Computed values

Compound	Symmetry	System	Functional	Remark	Calculated band gap [eV]	observed
TiCs$_{2}$Cl$_{6}$	Fm$\bar{3}$m	-	PBEsol	-	2.23	TiCs2Cl6 (Fm-3m): optical gap = 2.54 eV (film, optical absorption onset)
Al$_{3}$GaN$_{4}$	P3m1	-	r2SCAN	-	3.83	Al3GaN4 (alloy, P63mc): band gap = 5.2 eV (film, doped, 295 K, photoluminescence)
CsHgBr3	P63/mmc	-	PBE+D3(BJ)	-	1.68	CsHgBr3 (trigonal noncentrosymmetric, P32): band gap = 3.0 eV (powder, UV-vis diffuse reflectance)
SnCu$_{2}$GeO$_{4}$	Cm	-	LDA+U	-	0.00	-
1T-SnSe$_{2}$	P$\bar{3}$m1	-	HSE06@PBE	-	0.92	band gap = 1.0 eV (CdI2 type (C6), indirect)
KCoO2	Cmme	-	LDA	doubtful	0.26	-
In$_{2}$PAs	P$\bar{4}$m2	+3% uniaxial strain along [100], other dimensions held	PBE+D3(BJ)	-	0.00	-
TiSiO4	Cmmm	+1.5% biaxial strain in the (010) plane	PBE0	-	3.42	-
SnPb3O4	I4mm	-	HSE06	-	1.38	-
Sn$_{2}$ZrHfS$_{8}$	P3m1	+1.6% biaxial strain in the (0001) plane	LDA	-	0.74	-
Nb$_{2}$FeNaO$_{6}$	P4/mmm	at 5 GPa	PBEsol	-	0.00	-
HfZrTi2Si8	Cm	at 2 GPa	LDA	-	0.00	-
GaLaSrO$_{4}$	I4mm	-	WC	-	3.25	-
infinite-layer CoCaO$_{2}$	P4/mmm	-	HSEsol	-	0.00	-
MgSc	Pm$\bar{3}$m	on the lattice of ScAg	PBE	-	0.00	-
hexagonal LaCl3	P63/m	-	HSE06@PBE	-	6.55	optical gap = 6.53 eV (10 K, luminescence excitation spectrum)
FePd$_{3}$	Pmmn	-	PBE	-	0.00	FePd3 (Pm-3m): band gap = 0 eV (a metal, no gap)
Zn$_{5}$MgO$_{6}$	R3	-	LAK	-	1.88	-
LiNaSO	P3m1	-	HSE06	-	1.51	-
anatase-type SnO$_{2}$	-	-	HSE06@PBE	-	3.25	SnO2 (phase not stated): band gap = 3.5 eV (approximate value, undoped n-type)
HfCaO$_{2}$S	P4/mmm	at 9 GPa	GW (G₀W₀@PBE)	-	3.56	-
InGaSSe	P-3m1	-	LDA	-	0.42	-
Hg$_{2}$Mg$_{2}$Se$_{3}$Te	P3m1	-	PBE0	-	1.44	-
Zr2CN	P4/mmm	+2.4% shear strain between [110] and [001]	MS2	-	0.00	-